Q: What does AM05 give for Al₇P₂As₃N₂ (No. 160) (remark: doubtful: it includes the strain energy of another functional's geometry)?
A: The formation energy is -0.44 eV atom⁻¹.

Q: What does HSE06 hybrid DFT give for Y₃Tl (No. 221) (-1.5% biaxial strain in the (111) plane)?
A: The calculated E_gap is 0.00 eV.

Task: estimate the GGA-PBEsol result for SrPdFeAs₂ (No. 22).
Answer: length of lattice vector a 5.862 Å, b-axis length 5.868 Å, length of lattice vector c 11.18 Å, ρ 6.906 g/cm3 and nearest-neighbor distance averaged over all atoms 2.615 Å

Q: What does r2SCAN meta-GGA give for Mg₂AgAlSe₄ (No. 121)?
A: The cell volume per atom is 25.5 A^3/atom.

Q: What does r2SCAN meta-GGA give for SnGa₄O₇ (No. 7)?
A: The average distance from the O site to the atoms in its nearest-neighbour shell is 1.865 Å.

Task: estimate the PBEsol+D3(BJ) result for Cu4P3S4 (P-1) (remark: doubtful: it includes the strain energy of another functional's geometry).
Answer: formation energy -0.22 eV atom⁻¹

When unstrained NbTe2 (C2/m) is measured, the volume is 26.20 Å³/atom (diffraction).
Task: estimate the MS-B86bl result for monoclinic NbTe₂ (No. 12) (+3% biaxial strain in the (010) plane).
Answer: cell volume per atom 28.5 A^3/atom

Task: estimate the HSE06 hybrid DFT result for L21 FeCo₂Ga (at 6 GPa).
Answer: DOS within ~0.2 eV of EF 0.495 states/eV per atom, spin polarization P close to the Fermi level -48.63 % and largest single-site spin moment (m_max) 3.058 Bohr magnetons

Task: estimate the r2SCAN meta-GGA result for Fe₃Pt₂PdNi₂ (No. 47) (remark: doubtful: it includes the strain energy of another functional's geometry).
Answer: formation energy -0.23 eV atom⁻¹

Q: What does GGA-PBEsol give for PuRu (No. 221) (+2.4% uniaxial strain along [110], other dimensions held) (remark: doubtful)?
A: The nearest-neighbor distance averaged over all atoms is 2.877 Å, the shortest bond length from Pu to its first coordination sphere is 2.877 Å and the distance from Pu to its farthest first-shell neighbor is 2.923 Å.

As measured, unstrained MoC (NaCl type, Fm-3m) has a band gap of 0 eV (a metal, no gap).
Q: What does HISS give for γ-MoC (+3.6% shear strain between [0001] and [11-20])?
A: The calculated E_gap is 0.00 eV.

Task: estimate the GGA-PBEsol result for O3-NaScO₂ (No. 166) (+2.25% shear strain between [0001] and [1-100]).
Answer: median ħω of optical transitions 8.076 eV, E_strained − E_unstrained 0.961 meV atom⁻¹ and τ 1.207 GPa

Task: estimate the HSE06 hybrid DFT result for Al₂STe₂ (No. 44) (remark: doubtful).
Answer: hole conductivity effective mass (directional harmonic mean) 0.579 m_0

Task: estimate the r2SCAN+rVV10 result for NiCl₃ (No. 148).
Answer: cell volume per atom 20.5 A^3/atom

Task: estimate the GGA-PBEsol result for TiNb₃Pd₁₂ (No. 164).
Answer: wavenumber of the lowest-lying optical phonon at the Brillouin zone centre (negative if imaginary) 65.13 1/cm

Q: What does r2SCAN meta-GGA give for Sn3Ge2Si3 (P3m1) (at 1 GPa)?
A: The DOS within ~0.2 eV of EF is 0.148 states/eV per atom.

Q: What does r2SCAN meta-GGA give for Sc₄SbTe₄ (No. 87)?
A: The DOS within ~0.2 eV of EF is 0.361 states/eV per atom.

Q: What does HSE06 hybrid DFT give for CsAgO (No. 139)?
A: The calculated direct band gap is 2.716 eV, the G_VRH is 8.60 GPa, the E_Hill is 22.95 GPa, the elastic constant C11 is 38.46 GPa, the elastic constant C12 is 15.40 GPa and the elastic constant C13 is 15.11 GPa.

Q: What does GGA-PBEsol give for Y₂Ga₂Ge₂N (No. 139) (at 7.5 GPa)?
A: The calculated E_gap is 0.00 eV.

When unstrained Ag6Si2O7 (P2/c) is measured, the volume is 13.57 Å³/atom (diffraction).
Task: estimate the GGA-PBEsol result for Ag6Si2O7 (P2/c) (+1.5% uniaxial strain along [010]).
Answer: cell volume per atom 13.2 A^3/atom

Q: What does HSE06 hybrid DFT give for CsLiSe (No. 63)?
A: The cell volume per atom is 39.2 A^3/atom.

Q: What does GGA-PBEsol give for SrCaNi₄F₁₂ (No. 12) (+2% biaxial strain in the (001) plane)?
A: The largest single-site spin moment (m_max) is 1.694 Bohr magnetons, the E_strained − E_unstrained is 2.598 meV atom⁻¹ and the mean in-plane stress σ∥ (positive = tensile) is 1.851 GPa.

Task: estimate the GGA-PBEsol result for Co₄CO (No. 43) (on the lattice of Co4CN).
Answer: magnetic moment 0.18 μB per atom

Q: What does SG4 give for Ga2Al3O8 (C2/m) (-1.5% uniaxial strain along [100], other dimensions held)?
A: The DOS within ~0.4 eV of EF is 0.376 states/eV per atom.